DFT results

Crystal & Symmetry & System & Method & Remark & Result & observed \\
\hline
Ca3(BO3)As & P63/mmc, no. 194 & - & r2SCAN meta-GGA & - & crystal density 3.12 g/cm³; energy above the convex hull of competing phases -28 meV per atom; crystal binding energy relative to isolated atoms 5.61 eV atom⁻¹ & - \\
Al2SnO4 & Ama2, no. 40 & - & r2SCAN+rVV10 & - & mean atomic volume 13.8 A^3/atom & - \\
Sn3Se4 & R-3m, no. 166 & - & optB86b-vdW & - & E_exf per unit area 26.0 meV/Å^2; single-layer E_vac − E_VBM (E_vac − E_F for a metal) 5.33 eV; net sheet magnetisation of a free-standing layer 0 μB per nm²; calculated band gap increase from bulk to freestanding monolayer 0.00 eV; work function difference ΔΦ between the two faces of a free-standing layer 0.00 eV & - \\
Cu5Cr2O10 & P-1, no. 2 & - & r2SCAN+DMFT at 600 K, paramagnetic & - & paramagnetic bandgap E_g calculated with DMFT 0.0 eV & - \\
ScNi5P2 & Immm & - & r2SCAN meta-GGA & - & rigidity modulus 82 GPa; modulus of elasticity in tension 214 GPa & - \\
SrTcO3 & Pnma, no. 62 & - & r2SCAN meta-GGA & - & K_0 187 GPa & - \\
HfV2Ga4 & I4/mmm, no. 139 & - & r2SCAN meta-GGA & - & net magnetization 0.00 μB per atom & - \\
POClF2 & Pnma, no. 62 & (111) surface plane & r2SCAN+rVV10 & - & E_surf 0.11 J/m^2 & - \\
Zr2Ir & I4/mcm, no. 140 & (101) surface plane & r2SCAN meta-GGA & - & workfunction 3.75 eV & - \\
NaGdTi2O6 & Pmn21, no. 31 & - & r2SCAN+DMFT at 600 K & - & relative contribution of one type of magnetic ion to the states at the poorer band edge (DMFT) 0.00 % & - \\
BeSeO4 (beryllium selenate) & I-4, no. 82 & - & r2SCAN meta-GGA & - & ΔH_f -1.43 eV atom⁻¹ & BeSeO4 (phase not stated): formation enthalpy = -1.538 eV/atom (298.15 K) \\
TaV5C4 & C2/m & - & r2SCAN meta-GGA & - & mean atomic volume 10.8 A^3/atom & - \\
Ag3AsS3 & R3c & - & r2SCAN meta-GGA & - & mean atomic volume 21.7 A^3/atom & volume = 20.83 Å³/atom (35 K, diffraction) \\
Sr2ScF7 & P21/c, no. 14 & - & r2SCAN meta-GGA & - & K_0 77 GPa & - \\
Zr4NbTe4 & I4/m, no. 87 & - & r2SCAN+DMFT at 600 K with a fixed double counting & - & magnetic-ion character at the poorer band edge in DMFT, set to 0 if gapless or if a wide band determines the gap 0.00 % & - \\
LaPd2Ga2 & P4/nmm, no. 129 & (100) surface plane & r2SCAN meta-GGA & - & workfunction 3.91 eV & - \\
ScZnAl & Immm, no. 71 & - & r2SCAN meta-GGA & the magnetic order is undecided & maximum magnetic moment on an individual atom 0.09 μ_B; μ_0M_s 0.03 T; magnitude of the spin polarization at the Fermi level 10 %; ferromagnetic stabilization energy relative to the lowest competing magnetic order 1 meV per magnetic atom & - \\
NiSn2 & Fm-3m, no. 225 & - & r2SCAN meta-GGA & - & rigidity modulus 38 GPa; modulus of elasticity in tension 101 GPa & - \\
perovskite dysprosium orthogallate & - & - & DD-r2SCANH & 4f levels left out & DD-r2SCANH minimum direct gap minus fundamental gap 0.00 eV & - \\
Ca3(TeO3)2Br2 & C2/m, no. 12 & - & HSE06 hybrid DFT & - & calculated E_g^dir 4.67 eV & - \\
BaCaFe4O7 & Pna21 & - & r2SCAN+U & - & maximum magnetic moment on an individual atom 3.69 μ_B; μ_0M_s 0.00 T; ferromagnetic stabilization energy relative to the lowest competing magnetic order -117 meV per magnetic atom & - \\
Na4P2S6 (sodium hexathiohypodiphosphate) & C2/m, no. 12 & - & diffusion Monte Carlo on cohesion (with LDA's fixed nodes) & - & diffusion Monte Carlo cohesive energy 3.41 eV atom⁻¹ & - \\
orthorhombic calcium hafnium oxide & - & - & HSE06 hybrid DFT & - & mean atomic volume 12.7 A^3/atom & - \\
Sc4TiNi5 & P4/mmm, no. 123 & (112) surface plane, NSP calculation & r2SCAN meta-GGA & - & workfunction 3.40 eV & - \\